PbInFe2 (#44) | DFT-PBEsol | formation energy per atom 0.2 eV atom⁻¹
AuNi4Hf (#216) | r2SCAN-L | formation energy per atom -0.4 eV atom⁻¹
LaNi2BiC (Cmcm) | DFT-HSE06 | formation energy per atom -0.2 eV atom⁻¹
RuLiCl6 (#148) | SevenNet-l3i5 (machine-learned potential) (remark: not the ground state) | formation energy per atom -0.7 eV atom⁻¹
VMo4ZrN6 (#146) | optB86b-vdW (remark: doubtful: it includes the strain energy of another functional's geometry) | formation energy per atom -0.8 eV atom⁻¹
AgHg2GaS4 (I-42m) | BLYP | formation energy per atom -0.4 eV atom⁻¹
chalcopyrite GaAgSe2 | WC (remark: doubtful: it includes the strain energy of another functional's geometry) | formation energy per atom -0.4 eV atom⁻¹ [measured: formation enthalpy -239.4 kJ/mol (298 K, EMF)]
Fe2CrCSn (#123) | mBEEF | formation energy per atom 0.1 eV atom⁻¹
RhRuTa2 (#225) | PET-OMAD-S (machine-learned potential) | formation energy per atom -0.3 eV atom⁻¹
GaHg2CuTe2S2 (#5) | DFT-PBEsol | formation energy per atom -0.3 eV atom⁻¹
Sc3La (#187) | r2SCAN+SOC | formation energy per atom 0.1 eV atom⁻¹
PMCA SnZnCu2S4 | mBEEF (remark: doubtful: it includes the strain energy of another functional's geometry) | formation energy per atom -0.5 eV atom⁻¹ [measured: SnZnCu2S4 (I-4): formation enthalpy -468 kJ/mol (at 298 K, by reaction calorimetry from simple sulphides)]
AlFeO4 (#14) | DFT (LDA) (remark: not the ground state; doubtful: it includes the strain energy of another functional's geometry) | formation energy per atom -2.2 eV atom⁻¹
HgCd2S3 (#186) | DFT-PBEsol | formation energy per atom -0.5 eV atom⁻¹
Eu3InO (Pm-3m) | DFT-PBEsol | formation energy per atom -1.5 eV atom⁻¹
BiIn6SbTe4 (#12) | WC (remark: doubtful: it includes the strain energy of another functional's geometry) | formation energy per atom -0.2 eV atom⁻¹